Simulation summary

Pb2ZrTiO6 [No. 160], +0.8% isotropic strain within the (0001) plane; GGA-PBEsol; lattice constant a: 5.753 Å; lattice constant c: 14.08 Å; density: 8.019 g/cm³; mean distance to the nearest neighbour: 2.060 Å; shortest distance from O to its first shell of neighbours: 1.895 Å; longest distance from O to its first shell of neighbours: 2.072 Å
CoCuIn3 [No. 156], +2% isotropic strain within the (11-20) plane; GGA-PBE; lattice constant a: 4.534 Å; lattice constant c: 5.501 Å; density: 8.071 g/cm³; mean distance to the nearest neighbour: 2.685 Å; shortest distance from In to its first shell of neighbours: 2.639 Å; longest distance from In to its first shell of neighbours: 3.447 Å
Bi2Sb4Se2Te7 [C2/m], +0.8% uniaxial strain along [010]; PBE+D3(BJ); lattice constant a: 22.05 Å; lattice constant b: 4.277 Å; lattice constant c: 10.13 Å; density: 7.005 g/cm³; mean distance to the nearest neighbour: 3.006 Å; shortest distance from Sb to its first shell of neighbours: 2.967 Å
Mo4Re [No. 12], -0.5% isotropic strain within the (001) plane; GGA-PBEsol; lattice constant a: 12.79 Å; lattice constant b: 4.387 Å; lattice constant c: 2.721 Å; density: 12.52 g/cm³; mean distance to the nearest neighbour: 2.673 Å; shortest distance from Mo to its first shell of neighbours: 2.656 Å
ZnSn3O4 [No. 99], at 6 gigapascals; r2SCAN+rVV10; lattice constant a: 3.764 Å; lattice constant c: 8.402 Å; density: 6.771 g/cm³; mean distance to the nearest neighbour: 2.106 Å; shortest distance from Sn to its first shell of neighbours: 2.175 Å; longest distance from Sn to its first shell of neighbours: 2.219 Å
NaLiNb2O6 [R3], +1% biaxial strain in the (0001) plane; GGA-PBE; lattice constant a: 5.447 Å; lattice constant c: 13.94 Å; density: 4.336 g/cm³; mean distance to the nearest neighbour: 1.963 Å; shortest distance from Li to its first shell of neighbours: 2.173 Å; longest distance from Li to its first shell of neighbours: 2.338 Å
demicheleite-(Br) (BiSBr) [Pnma], +1.2% uniaxial strain along [010]; r2SCAN+D3(BJ); lattice constant a: 8.228 Å; lattice constant b: 4.108 Å; lattice constant c: 9.780 Å; density: 6.449 g/cm³; mean distance to the nearest neighbour: 2.745 Å; shortest distance from S to its first shell of neighbours: 2.602 Å [experimental value: BiSBr (Pnma): a = 8.155, b = 4.064, c = 9.86 Å (powder X-ray diffraction, on the paper's own axes); unstrained BiSBr (Pnma): density = 6.83 g/cm³ (298 K, X-ray)]
Bi2RuFeO6 [No. 25], +0.5% isotropic strain within the (100) plane; rev-vdW-DF2 (remark: doubtful); lattice constant a: 3.789 Å; lattice constant b: 7.618 Å; lattice constant c: 4.654 Å; density: 8.293 g/cm³; mean distance to the nearest neighbour: 1.999 Å; shortest distance from O to its first shell of neighbours: 1.844 Å
Li4Cr3ZnO8 [No. 166]; PBE+U; lattice constant a: 5.937 Å; lattice constant c: 14.47 Å
W2NbCrN4 [No. 156], -2% isotropic strain within the (0001) plane; r²SCAN; lattice constant a: 2.784 Å; lattice constant c: 22.69 Å; density: 12.41 g/cm³; mean distance to the nearest neighbour: 2.111 Å; shortest distance from W to its first shell of neighbours: 2.098 Å; longest distance from W to its first shell of neighbours: 2.247 Å
Pb2SbTaO6 [P4/mmm], at 8 GPa; GGA-PBE; lattice constant a: 4.101 Å; lattice constant c: 8.276 Å; density: 9.702 g/cm³; mean distance to the nearest neighbour: 2.189 Å; mean distance from the Sb site to its 6 nearest neighbours: 2.093 Å
CrMn3Ge4 [No. 146], -2.4% strain applied along the [0001] axis; GGA-PBE; lattice constant a: 6.791 Å; lattice constant c: 8.058 Å; density: 7.854 g/cm³; mean distance to the nearest neighbour: 2.418 Å; shortest distance from Cr to its first shell of neighbours: 2.391 Å; longest distance from Cr to its first shell of neighbours: 2.912 Å
Ga2Al2P3As [No. 6], +1.2% strain applied along the [100] axis; GGA-PBEsol; lattice constant a: 6.825 Å; lattice constant b: 3.881 Å; lattice constant c: 12.88 Å; density: 3.569 g/cm³; mean distance to the nearest neighbour: 2.376 Å; shortest distance from Ga to its first shell of neighbours: 2.358 Å
SnWS4 [No. 187]; rev-vdW-DF2; lattice constant a: 3.386 Å; lattice constant c: 12.19 Å; density: 5.910 g/cm³; mean distance to the nearest neighbour: 2.515 Å
β-ZnP2O6, -1% isotropic strain within the (001) plane; GGA-PBEsol; lattice constant a: 7.603 Å; lattice constant b: 7.588 Å; lattice constant c: 16.54 Å; density: 3.112 g/cm³; mean distance to the nearest neighbour: 1.562 Å; shortest distance from O to its first shell of neighbours: 1.487 Å [experimental value: ZnP2O6 (Cc): a = 7.635, b = 7.608, c = 16.335 Å (single crystal, 293 K, single-crystal X-ray diffraction, on the paper's own axes); unstrained ZnP2O6 (amorphous): density = 2.88 g/cm³ (melt-quenched glass)]
BaAg2ZrTe4 [No. 35]; GGA-PBE; lattice constant a: 8.814 Å; lattice constant b: 10.64 Å; lattice constant c: 6.108 Å; density: 5.537 g/cm³; mean distance to the nearest neighbour: 2.848 Å; shortest distance from Te to its first shell of neighbours: 2.731 Å